Computed values

Q: What does DFT-LDA give for magnetite (Fe3O4) [#227] (+2% uniaxial strain along [001])?
A: The electronic density of states near the Fermi level (within about 0.4 eV) is 0.535 states/eV per atom, the spin polarization around the Fermi energy is -60.29 % and the maximum atom-resolved spin moment is 3.419 μ_B.
Experimentally, unstrained Fe3O4 (Fd-3m) has an ordered moment of 3.7 μB (powder, for Fe, 298 K, B (octahedral) site, room temperature uncertain).

Q: What does CHGNet 0.3.0 (machine-learned potential) give for a free-standing 2D crystal of ZrHf2S2Se4?
A: The lowest optical-branch frequency at the BZ center (negative for an imaginary mode) is 49.14 cm^-1.

Q: What does LAK give for ordered In1.5Al0.5BN3 [#8]?
A: The calculated bandgap is 1.1 eV.

Task: estimate the GFN1-xTB (tight binding) result for SnGe4Si [#156] (-0.75% biaxial strain in the (11-20) plane) (remark: without LO-TO splitting).
Answer: maximum zone-center phonon frequency (no LO-TO splitting) 354 cm^-1

Task: estimate the DFT (PBEsol) result for TaGeSi [#99] (on the lattice of WGeSi).
Answer: electronic density of states near the Fermi level (within about 0.4 eV) 0.266 states/eV per atom

Task: estimate the DFT (PBEsol) result for Cd3HgTe4 [Cm] (+2% biaxial strain in the (100) plane).
Answer: lattice parameter along the a axis 15.00 Å, b 4.692 Å, unit cell dimension c 8.116 Å, ρ_calc 6.197 g/cc, mean distance to the closest neighbouring atom 2.820 Å and shortest bond length from Te to its first coordination sphere 2.817 Å

Q: What does PBE+D3(BJ) give for cubic SrF2 [#225]?
A: The volume per atom is 16 Å³/atom.
Measurements on SrF2 (Fm-3m) find a volume of 15.54 Å³/atom (diffraction).

Task: estimate the HSE06 hybrid DFT result for a free-standing 2D crystal of ZrNBr (+1% biaxial strain in its plane).
Answer: electron affinity (EA) 4.3 eV

Task: estimate the PBE+U result for Mn2VO6 [#64].
Answer: volume per atom 10 Å³/atom

Task: estimate the HSE06 hybrid DFT result for CrI2 [P21] (+4.5% biaxial strain in the (010) plane).
Answer: calculated bandgap 2.4 eV

Task: estimate the DFT (PBEsol) result for rutile TiO2 [#136] (-1% biaxial strain in the (001) plane).
Answer: orientationally averaged effective hole mass (harmonic average) 2.232 m₀, energy difference ΔE with respect to the unstrained lattice 2.765 meV atom⁻¹ and mean biaxial stress (tension positive) -3.822 GPa
Experimentally, unstrained TiO2 (anatase, I41/amd) has a hole mass of 0.8 m_e (298 K).

Task: estimate the PET-OMAD-S (machine-learned potential) result for rock-salt SnTe [Fm-3m].
Answer: polycrystalline longitudinal sound velocity 3.312 km/s, transverse sound velocity vt of the polycrystalline aggregate 1.812 km/s and Debye temperature ΘD from the average sound velocity 191.5 K
When it is measured, the longitudinal speed of sound is 3.23 km/s (298 K), the transverse speed of sound is 1838 m/s, or 1.838 km/s and the Debye temperature is 132 K (cubic).

Task: estimate the MACE-MPA-0 (machine-learned potential) result for GeSi2O6 [C222] (-0.8% uniaxial strain along [100]).
Answer: volume per atom 15 Å³/atom

Q: What does DFT (PBE) give for willemite-II Si3N4 (at 1.5 GPa)?
A: The enthalpy difference with respect to the P31c structure is 90.69 meV atom⁻¹.

Task: estimate the PET-OMat-S (machine-learned potential) result for SnLi2BaSe4 [#121].
Answer: volume per atom 28 Å³/atom

Task: estimate the SCAN result for PbCsI2Br perovskite [#123].
Answer: volume per atom 47 Å³/atom
As measured, PbCsI2Br (P21/m) has a volume of 48.16 Å³/atom (295 K, diffraction).

Q: What does rVV10 give for PdTiS4 [#10] (on the lattice of HfPdS4) (remark: doubtful)?
A: The electronic density of states near the Fermi level (within about 0.2 eV) is 0.208 states/eV per atom.

Q: What does PET-OMat-S (machine-learned potential) give for Sn9Pb [#5] (at 2 GPa)?
A: The volume per atom is 28 Å³/atom.

Q: What does r2SCAN+rVV10 give for HgCu2SiSe4 [#82] (at 4 GPa)?
A: The calculated Eg^dir is 0.644 eV.

Q: What does DFT (PBE) give for In2ScAlO6 [Cm] (-1% uniaxial strain along [100])?
A: The longest Al–neighbour distance in the first coordination sphere is 2.232 Å and the average strain perpendicular to the loading direction is 0.426 %.

Task: estimate the PET-OMat-S (machine-learned potential) result for NiLi2P2O7 [#74].
Answer: volume per atom 13 Å³/atom

Q: What does PBE0@PBE give for Hf3N4 [#220]?
A: The calculated bandgap is 3.7 eV.
Measurements on Hf3N4 (cubic (c-Hf3N4), I-43d) find a band gap of 1.8 eV.

Q: What does DFT (PBE) give for HfTaFe4 [P63mc] (+1.5% biaxial strain in the (0001) plane)?
A: The lattice parameter along the a axis is 4.936 Å, the unit cell dimension c is 7.863 Å, the ρ_calc is 11.66 g/cc, the mean distance to the closest neighbouring atom is 2.563 Å, the shortest bond length from Hf to its first coordination sphere is 2.828 Å and the longest Hf–neighbour distance in the first coordination sphere is 3.008 Å.

Task: estimate the r2SCAN meta-GGA result for AgMo [#65].
Answer: volume per atom 16 Å³/atom

Q: What does HSE06 hybrid DFT give for Al4PbBaTe8 [#89] (+3% biaxial strain in the (001) plane)?
A: The calculated bandgap is 2.1 eV.

Task: estimate the PET-OMat-S (machine-learned potential) result for In2GaP3 [P3m1].
Answer: bulk modulus B 62 GPa

Task: estimate the DFT (PBE) result for TiNbSi2 [Cmmm] (+2.4% biaxial strain in the (001) plane).
Answer: electronic density of states near the Fermi level (within about 0.2 eV) 0.522 states/eV per atom, energy difference ΔE with respect to the unstrained lattice 10.37 meV atom⁻¹ and mean biaxial stress (tension positive) 4.316 GPa

Q: What does DFT (PBE) give for Fe2PBi [P-6m2] (remark: doubtful)?
A: The total magnetic moment per atom is 0.5 μ_B/atom.

Q: What does DFT (PBE) give for Al9Mn3Ca [#12]?
A: The maximum atom-resolved spin moment is 1.680 μ_B.

Q: What does PET-OMat-S (machine-learned potential) give for cubic ReO3 [Pm-3m] (+0.5% biaxial strain in the (110) plane)?
A: The volume per atom is 14 Å³/atom.
When unstrained ReO3 (Pm-3m) is measured, the volume is 13.02 Å³/atom (diffraction).

Task: estimate the rev-vdW-DF2 result for TaSi7C4Ge4 [#156].
Answer: ΔHf 0.2 eV atom⁻¹

Task: estimate the DFT (PBEsol) result for Ni2ReSn [Fm-3m].
Answer: total magnetic moment per atom 0.3 μ_B/atom